Calculated properties

1. (0001) BaPb$_{3}$ surface in R-3m, No. 166, 22.9 Å thin film: PBEsol electron work function 3.18 eV
2. (110) AsBiCa$_{2}$ surface in P4/mmm, No. 123, 7.5 Å thin film: r2SCAN+SOC electron work function 3.80 eV
3. (001) In$_{2}$Mg$_{5}$Sn$_{2}$ surface in C2/m, No. 12, 18.5 Å thin film: SOGGA electron work function 3.69 eV
4. (110) HfMgNiZn surface in F-43m, No. 216, 6.7 Å thin film: HISS+SOC electron work function 4.05 eV
5. BRh$_{2}$, (001)-oriented film, about 8 Å thick, with gold in place of the outermost rhodium: HSE06 electron work function 5.08 eV
6. Ta2NbWC4 in R3m, (11-20) surface, 7.8 Å film: r2SCAN+SOC electron work function 4.11 eV
7. Na2Ta2SeS3 in P3m1, (11-20) surface, 8.5 Å film: HSE06 electron work function 3.54 eV
8. (001) Bi$_{2}$HgSn$_{2}$ surface in P-1, No. 2, 11.5 Å thin film: LDA electron work function 4.14 eV
9. (110) Pd$_{4}$Pt surface in I4/m, No. 87, 13.0 Å thin film: MS-PBEl electron work function 4.61 eV
10. CLa$_{6}$Sb$_{2}$, (111)-oriented film, ≈12-Å-thick layer with the outermost La substituted by Y, indices in the ordered crystal's lattice basis: r²SCAN electron work function 3.48 eV
11. (110) La$_{2}$O surface in P4/mmm, No. 123, 7.7 Å thin film: r²SCAN electron work function 2.44 eV
12. ZrTiSiGe in Pm, (010) surface, 9.2 Å film: PBEsol electron work function 3.79 eV
13. Sr4RhAg2 in C2/m, (110) surface, 13.2 Å film: PBEsol electron work function 2.64 eV
14. Nb4Mo3Ru2 in P-3m1, (10-10) surface, 7.7 Å film: PBEsol electron work function 4.03 eV
15. (11-20) AuLa$_{2}$Si$_{2}$Zn surface in P-6m2, No. 187, 6.4 Å thin film: HSEsol electron work function 3.78 eV
16. (010) BaIr$_{2}$Sn$_{2}$ surface in Fddd, No. 70, 8.6 Å thin film: PBEsol electron work function 3.69 eV
17. (110) FeGaMn surface in I4mm, No. 107, 9.2 Å thin film: PBEsol (remark: doubtful) electron work function 4.61 eV
18. WPt2Ni, (100) film, about 10 Å thick ({110} on the underlying tetragonal axes), with Pd for the outermost Ni: WC electron work function 5.17 eV
19. AuAl in P63/mcm, (0001) surface, 7.1 Å film: r2SCAN+SOC electron work function 4.65 eV
20. La3Co2Ga3 in C2/m, (010) surface, 4.4 Å film: HSE06 electron work function 2.59 eV
21. (100) RhSnSr surface in P4/nmm, No. 129, 11.2 Å thin film: HSE06 electron work function 3.12 eV
22. (110) Fe$_{4}$NiPt surface in Pmmm, No. 47, 6.2 Å thin film: r²SCAN (remark: doubtful) electron work function 4.72 eV
23. Si3CSn2 in Cm, (010) surface, 5.8 Å film: optB88-vdW electron work function 5.01 eV
24. (110) Au$_{4}$Mg$_{3}$Zn surface in P4/mmm, No. 123, 4.6 Å thin film: HSE06 electron work function 4.08 eV
25. LaPtPdIn in R3m, (11-20) surface, 9.2 Å film: r²SCAN electron work function 3.83 eV
26. CaMg$_{3}$Sr$_{2}$, (110)-oriented film, around 9 Å in thickness, indices relative to the ordered structure's axes: optB86b-vdW electron work function 3.10 eV
27. (11-20) B$_{2}$Nb$_{4}$SSn surface in P-6m2, No. 187, 8.2 Å thin film: r2SCAN+SOC electron work function 3.98 eV
28. (100) F$_{8}$NiPd$_{2}$ surface in C2/m, No. 12, 13.4 Å thin film: PBEsol (remark: not the ground state) electron work function 6.86 eV
29. (001) Ge$_{6}$MoNb$_{2}$ surface in C222, No. 21, 13.4 Å thin film: LDA electron work function 4.26 eV
30. (110) MoNi$_{2}$Zn surface in P4/mmm, No. 123, 5.6 Å thin film: BEEF-vdW electron work function 4.68 eV
31. As$_{5}$Sc$_{4}$Ti, (100)-oriented film, roughly 8 Å in thickness, corresponding to a {310} face of the cubic parent: r²SCAN electron work function 4.04 eV
32. (001) rock-salt InSe surface in Fm-3m, No. 225, 14.5 Å thin film: HSE12s electron work function 4.25 eV [observed: InSe (R3m): work function 4.5 eV ((001) face, XPS secondary-electron cutoff)]